Computed values

r2SCAN run on Sc2LuAlO6 (R-3, No. 148) (remark: doubtful) finished: hole mass (harmonic mean over directions) = 1.350 m_e
PET-OMAD-S (machine-learned potential) run on MoRh6Ga (P4/mmm, No. 123) finished: bulk modulus = 251 GPa
r2SCAN run on ZnSiN2 (R-3m), +1.5% uniaxial strain along [0001], other dimensions held finished: mean distance to the nearest neighbour = 1.994 Å, shortest distance from Zn to its first shell of neighbours = 2.220 Å, longest distance from Zn to its first shell of neighbours = 2.220 Å
HSE06 run on Si3C (C2/m, No. 12) (remark: without LO-TO splitting) finished: highest zone-center phonon frequency = 701 cm⁻¹
PBEsol run on Zr3MoC2N2 (P-6m2, No. 187) (remark: without LO-TO splitting) finished: highest zone-center phonon frequency = 705 cm⁻¹
MACE-MPA-0 (machine-learned potential) run on Sr4SnTe5 (I4/mmm, No. 139), ε_[001] = +0.75%, uniaxial finished: energy relative to the unstrained cell = 0.523 meV/atom, uniaxial stress, positive in tension = 0.597 GPa
LDA run on MgGeP2O8 (C2/m) (remark: doubtful) finished: mean electron effective mass = 0.60 electron masses
SevenNet-0 (machine-learned potential) run on EuSi2 (P6/mmm) (remark: not the ground state) finished: volume = 20.8 Å³ per atom [experiment: volume 21.24 Å³/atom (diffraction)]
r2SCAN run on TaIrCu (Imm2) finished: density = 16.63 g/cm³, mean distance to the nearest neighbour = 2.697 Å, lattice constant a = 2.857 Å, lattice constant b = 3.734 Å, lattice constant c = 8.175 Å, mean distance from the Cu site to its 12 nearest neighbours = 2.741 Å
r2SCAN+rVV10 run on Lu2ScCo3C6 (C2, No. 5) finished: density of states within about 0.4 eV of the Fermi level = 0.394 states/eV per atom, energy of mixing from ScCoC2 and LuCoC2 in the Amm2 structure = 6.367 meV/atom
PBEsol run on Ta4Ni5Ir3 (C2/m) finished: volume = 13.7 Å³ per atom
OFR2 run on KNa2As (R3m, No. 160) finished: volume = 30.3 Å³ per atom
MACE-MPA-0 (machine-learned potential) run on BaSrPtSi (R3m, No. 160) finished: formation energy = -0.68 eV per atom
RS-DDH+SOC run on Sr2GeO4 (I4/mmm) finished: calculated band gap = 5.47 eV
r2SCAN run on Zr2InAl (P4/mmm, No. 123), +1% isotropic strain within the (100) plane finished: lattice constant c = 8.793 Å, density = 6.458 g/cm³, mean distance to the nearest neighbour = 2.998 Å, shortest distance from Zr to its first shell of neighbours = 2.979 Å, longest distance from Zr to its first shell of neighbours = 3.213 Å, strain normal to the (100) plane = -0.601 %
r2SCAN run on rhombohedral KNbO3 (R3m), +1.5% uniaxial strain along [1-100], other dimensions held finished: lowest optical phonon at the zone centre (negative if imaginary) = 172.5 cm⁻¹
Stillinger-Weber (force field) run on HgCd4Se2Te3 (R3m) finished: bulk modulus = 46 GPa
optB88-vdW run on CoSi2 (I4/mcm), at 3 GPa (remark: without LO-TO splitting) finished: highest zone-center phonon frequency = 419 cm⁻¹
MS1 run on Ca3PbS4 (P4/mmm) finished: volume = 24.6 Å³ per atom
r2SCAN+D3(BJ) run on Ca2In2S5 (P-3m1, No. 164), -0.8% isotropic strain within the (0001) plane finished: calculated smallest direct gap = 1.220 eV
rVV10 run on RePtMo2S8 (P-6m2, No. 187) finished: volume = 18.9 Å³ per atom
r2SCAN run on CrB-type YGe, +1.6% isotropic strain within the (001) plane finished: lowest optical phonon at the zone centre (negative if imaginary) = 103.6 cm⁻¹
r2SCAN run on NbP2 (C2/m, No. 12), -0.5% isotropic strain within the (001) plane finished: lowest optical phonon at the zone centre (negative if imaginary) = 175.0 cm⁻¹
MACE-MPA-0 (machine-learned potential) run on Ti4PAsBiSb (P2/m, No. 10), -1.5% isotropic strain within the (001) plane finished: volume = 18.7 Å³ per atom
HSE06 run on Sn2Ge4SiC (Fmm2, No. 42), ε_[001] = +0.8%, uniaxial finished: lowest optical phonon at the zone centre (negative if imaginary) = 83.77 cm⁻¹
rSCAN run on Rb2H2SSe (Pm, No. 6) finished: hole mass (harmonic mean over directions) = 1.032 m_e
PBEsol run on In5NP2As2 (R3m, No. 160), under biaxial strain of -2.4% in the (0001) plane, other dimensions fixed finished: energy relative to the unstrained cell = 14.07 meV/atom, mean in-plane stress, positive in tension = -4.062 GPa
PBEsol+DMFT run on TaNiGa (I4mm) finished: largest lasting moment of a d shell in the paramagnet = 0.054 μB, largest instantaneous moment of a d shell = 1.017 μB, mass enhancement of the quasiparticles = 1.155
SevenNet-l3i5 (machine-learned potential) run on Pt2Cu3 (R-3m, No. 166), -1.2% isotropic strain within the (0001) plane finished: lowest optical phonon at the zone centre (negative if imaginary) = 45.05 cm⁻¹
r2SCAN run on In4P3As (R-3m) finished: lowest optical phonon at the zone centre (negative if imaginary) = 56.98 cm⁻¹
HSE06 run on RhIr2Mg3 (P4/mmm, No. 123) finished: bulk modulus = 148 GPa
r2SCAN run on InB3N3As (R3m, No. 160) finished: volume = 10.2 Å³ per atom